Calculated properties

HSE predicts that VAg6In in P4/mmm (remark: not the ground state) has a density of states within about 0.2 eV of the Fermi energy of 0.311 states/eV per atom, a spin polarisation of the electronic states near the Fermi level of -0.82 % and a largest single-site spin moment (m_max) of 3.071 μB.
vdW-DF-cx predicts that Ta4FeP in #124 ((001) biaxial strain, ε∥ = +2.4%, ε⊥ = 0) has a density of states within about 0.4 eV of the Fermi energy of 0.863 states/eV per atom.
r²SCAN gives Cs2Li2RhO4 in #71 ((001) biaxial strain, ε = +3%) an a-axis length of 3.620 angstrom, a lattice constant b of 6.427 angstrom, a unit cell dimension c of 13.09 angstrom, a density of 4.869 g/cm3, an average nearest-neighbor distance ⟨dNN⟩ of 2.183 angstrom and a distance from cesium to the closest atom in its first coordination shell of 3.119 angstrom.
PET-OMat-S (machine-learned potential) predicts that MnAuNiAl in Pmmm (remark: not the ground state) has a min. optical phonon freq. at Γ (imag. as negative) of 48.86 cm-1.
HSE06+D3(BJ) gives SPF3 in #62 a theoretical E_gap of 4.30 eV.
LAK gives MgIn2O4 (magnesium indate) in #64 (remark: doubtful: it includes the strain energy of another functional's geometry) a formation enthalpy of -2.13 eV/atom.
r²SCAN gives TaNbSn4 in #97 ((110) biaxial strain, ε = +1.5%) a volume of 22.8 Å³/atom.
OFR2 predicts that Zr2Sn in Pnma has a volume of 21.9 Å³/atom.
r²SCAN+rVV10 predicts that HfMoSeTe3 in #187 has a formation enthalpy of -0.66 eV/atom.
GGA-PBEsol predicts that Co3Ni in #187 has a formation enthalpy of 0.00 eV/atom.
HSE gives SnTi2S2Se4 in #156 (remark: doubtful: it includes the strain energy of another functional's geometry) a formation enthalpy of -0.99 eV/atom.
GGA-PBEsol predicts that V7Ni in #139 has a 589 nm reflectivity of 65.09 %, a refractive index at 589 nm of 2.603, an optical extinction coefficient at a wavelength of 589 nm of 4.104, a refractive index at 193 nm of 0.712 and an optical extinction coefficient at a wavelength of 193 nm of 2.286.
r²SCAN+D3(BJ) gives WSeTe in #164 (ordered C2/m structure with 10% unlike-atom pairs) an energy measured from that of the C2/m ordering with an unlike-pair fraction of 65% of 16.81 meV atom⁻¹.
PBEsol+DMFT predicts that Ti4Co2AgIn4 in #10 ((001) biaxial strain, ε = -2.4%) has a max. long-lived d moment (PM state) of 0.194 μB, a highest instantaneous on-site magnetic moment of the d electrons of 1.654 μB and a quasiparticle mass renormalization of 1.231.
r²SCAN gives Y6UO12 in #148 a formation enthalpy of -3.91 eV/atom.
r²SCAN+D3(BJ) predicts that C12Cl8N4S2 in #12 has a volume of 16.7 Å³/atom.
LAK predicts that PbSnTe2 in #123 has a theoretical E_gap of 0.44 eV.
Experimentally, C4H8N2S2 (C2/c) has a volume of 9.57 Å³/atom (273 K, diffraction). HSE06+D3 predicts that C4H8N2S2 in #15 has a volume of 9.7 Å³/atom.
OFR2 predicts that BeFe2Si in #225 (using the CoFe2Si cell parameters) has a magnetic moment per atom of 0.32 Bohr magnetons per atom.
MACE-MPA-0 (machine-learned potential) predicts that Y6Fe4AgAu in #139 has a min. optical phonon freq. at Γ (imag. as negative) of 44.27 cm-1.
rev-vdW-DF2 gives HgN6 in P21/c (+1.5% biaxial strain in the (100) plane) a longest N–X distance (X = first-shell neighbor) of 1.232 angstrom and an out-of-plane strain ε⊥ for the (100) orientation of -1.702 %.
GLLB-SC gives Sn3Si3N8 in #5 a conduction-band effective mass of 0.28 m_e.
r²SCAN gives Ru3AlCo3 in #160 (uniaxial [0001] strain of -3.6%) (remark: not the ground state) a magnetic moment per atom of 1.14 Bohr magnetons per atom.
LDA predicts that TiMoCN in #160 has a volume of 9.6 Å³/atom.
LDA gives TaTiW2Si4C8 in #8 a density of states within about 0.4 eV of the Fermi energy of 0.343 states/eV per atom.
TPSS gives D022-TiNi3 (remark: doubtful: it includes the strain energy of another functional's geometry) a relative energy E_rel (reference: P63/mmc structure) of 62.16 meV atom⁻¹.
LDA gives Sc3SnN2 in #194 (P = 6 GPa) a theoretical E_gap of 0.00 eV.
r²SCAN predicts that Pt2Pb5 in #166 has a density of states within about 0.2 eV of the Fermi energy of 0.484 states/eV per atom, a shear modulus (VRH average) of 15.46 GPa, a Young's modulus (Voigt–Reuss–Hill average) of 43.07 GPa, an elastic modulus C11 of 90.57 GPa, an elastic modulus C12 of 57.03 GPa and an elastic modulus C13 of 59.52 GPa.
GGA-PBEsol predicts that wolframite-type gallium orthotantalate ((010) biaxial strain, ε∥ = +2%, ε⊥ = 0) (remark: doubtful) has a harmonic mean of the directional hole effective masses of 2.993 m_e.
rSCAN gives Sr2PtH4 in #139 a volume of 14.7 Å³/atom.
SCAN+rVV10 gives Hf4Mo3 in #166 (using the Nb4Mo3 cell parameters) a density of states within about 0.2 eV of the Fermi energy of 1.153 states/eV per atom.
HISS predicts that LaCr2SiGeC in #99 has a theoretical E_gap of 0.00 eV.